DFT results

Q: What does r²SCAN give for KTaO3 [Pm-3m, cubic] ((001) plane strained biaxially by -1%)?
A: The mean electron mass is 0.41 electron masses.
As measured, unstrained KTaO3 (perovskite, Pm-3m) has an electron mass of 0.8 m_e (density-of-states, Seebeck coefficient).

Task: estimate the SevenNet-l3i5 (machine-learned potential) result for InAl4P5 [R3m, rhombohedral] (under uniaxial strain of -3% in the [0001] direction, other dimensions fixed).
Answer: energy relative to the unstrained cell 9.691 meV/atom and uniaxial stress, positive in tension -4.798 GPa

Task: estimate the r²SCAN result for ZrTi4N5 [R-3m].
Answer: density 5.862 g/cm³, mean distance to the nearest neighbour 2.139 Å, lattice constant a 3.043 Å and mean distance from the Zr site to its 6 nearest neighbours 2.252 Å

Task: estimate the PBEsol result for SrMgAgN [F-43m].
Answer: volume 18.6 Å³ per atom

Task: estimate the PBE0@PBE result for GaAl2BN4 [P3m1, trigonal].
Answer: computed band gap 5.53 eV

Task: estimate the r2SCAN+D3(BJ) result for corundum-type In2O3 [R-3c] (remark: without LO-TO splitting).
Answer: top optical phonon 618 cm⁻¹
When it is measured, the highest zone-centre phonon is 590 cm⁻¹ (the highest Raman-active mode, of Eg symmetry, at room temperature, by Raman scattering, on a powder).

Task: estimate the PBEsol result for rock-salt SnAs [Fm-3m].
Answer: volume 24.0 Å³ per atom

Q: What does PBEsol give for FeCoPt2 [Cmmm, orthorhombic] (strained +1.5% in shear between [001] and [010])?
A: The density of states within about 0.4 eV of the Fermi level is 0.989 states/eV per atom, the spin polarisation near the Fermi level is -47.05 %, the largest spin moment on one atom is 2.958 μB, the energy relative to the unstrained cell is 1.278 meV/atom and the shear stress is 2.076 GPa.

Q: What does LDA give for Ni?
A: The density of states within about 0.2 eV of the Fermi level is 1.608 states/eV per atom, the mean Fermi velocity is 2.931 10⁵ m/s, the spin polarisation near the Fermi level is -78.69 %, the shear modulus (Hill average) is 115.1 GPa, the Young's modulus (Hill average) is 300.2 GPa and the elastic constant C11 is 350.1 GPa.
In experiments on it, the shear modulus is 77 GPa (approximate), the Young's modulus is 210 GPa (approximate) and the C11 is 247 GPa (fcc, 300 K).

Task: estimate the SevenNet-0 (machine-learned potential) result for Li3In [Fm-3m, cubic] (+3% uniaxial deformation along [110]).
Answer: energy relative to the unstrained cell 0.801 meV/atom and uniaxial stress, positive in tension 0.590 GPa

Task: estimate the GW (G0W0 from PBEsol) result for Ga3AlAs4 [P-4m2, tetragonal].
Answer: computed smallest direct gap 1.500 eV
Experiment gives Ga0.75Al0.25As (alloy, F-43m) a band gap of 1.81 eV (film, 300 K, direct, reflectivity).

Q: What does PBEsol give for CaMn2PAs [P3m1] (at 4 GPa)?
A: The net moment is 0.00 μB per atom.